Simulation summary

compound  space group  case  method  volume [Å³/atom]  experimental value
barium lanthanum tantalum oxide Ba₂LaTaO₆  R3̄, rhombohedral  -  PET-OMat-S (machine-learned potential)  17  -
bismuth orthotantalate  I4₁/amd, tetragonal  -  PBEsol  16  BiTaO4 (Pnna): volume 13.72 Å³/atom (diffraction)
hafnium titanium vanadium nitride Hf₂Ti₂VN₅  R3̄m, rhombohedral  -4.5% uniaxial strain along [11-20]  PBE  10  -
NiP2  Pnnm  -  PBE  14  NiP2 (C2/c): volume 14.59 Å³/atom (diffraction)
NaNO2  Imm2  +2% uniaxial strain along [010]  PET-OMAD-S (machine-learned potential)  13  unstrained NaNO2 (Imm2): volume 13.00 Å³/atom (30 K, diffraction)
iodic anhydride  P2₁/c, monoclinic  +1.5% biaxial strain in the (010) plane  MACE-MPA-0 (machine-learned potential)  17  -
ilmenite-type zinc tin trioxide  R3̄, rhombohedral  -  MACE-MPA-0 (machine-learned potential)  12  -
magnesium scandium boride MgScB₄  Pmmm, orthorhombic  -  SevenNet-0 (machine-learned potential)  10  -
lutetium gallium oxide LuGaO₃  C2/m, monoclinic  -  MACE-MPA-0 (machine-learned potential)  12  -
Sr2ZnWO6  P21/c  -0.75% biaxial strain in the (001) plane  PBE  13  unstrained Sr2ZnWO6 (P21/c): volume 12.52 Å³/atom (diffraction)
beta-Sn3N4  P63/m  +2% biaxial strain in the (11-20) plane  LDA  16  -
RuCo3GeSi3  R3  -  PBEsol  12  -